DFT results

When orthorhombic HgSi4 (Fmmm, no. 69) is calculated with DFT (PBEsol), the volume per atom is 18.7 A^3/atom. Experiment gives unstrained C (Fd-3m) a volume of 5.67 Å³/atom (323 K, diffraction). When C (Fd-3m) (-1% uniaxial strain along [001]) is calculated with LCBOP (force field), the volume per atom is 5.6 A^3/atom. When tetragonal ordered Hf0.5Ti0.5O2 (I-4m2, no. 119) (-2.4% biaxial strain in the (001) plane) is calculated with DFT (PBE), the volume per atom is 12.6 A^3/atom. When orthorhombic ordered Mg0.5Zn0.5O (Pmc2_1, no. 26) (-1.6% uniaxial strain along [100]) is calculated with DFT (PBEsol), the volume per atom is 11.8 A^3/atom. Experimentally, unstrained SrMnO3 (P63/mmc) has a volume of 11.64 Å³/atom (diffraction). When 4H-SrMnO3 (P63/mmc) (-1.5% biaxial strain in the (0001) plane) is calculated with CHGNet 0.3.0 (machine-learned potential) (remark: not the ground state), the volume per atom is 12.0 A^3/atom. We ran MACE-MPA-0 (machine-learned potential) on trigonal YScAl2O6 (P-3m1, no. 164) and found that its volume per atom is 11.3 A^3/atom. We ran MACE-MPA-0 (machine-learned potential) on hexagonal Ti3Si3N8 (P-6, no. 174) and found that its volume per atom is 12.1 A^3/atom. We ran MACE-MPA-0 (machine-learned potential) on Ti4CN3 (C2/m) and found that its volume per atom is 9.6 A^3/atom.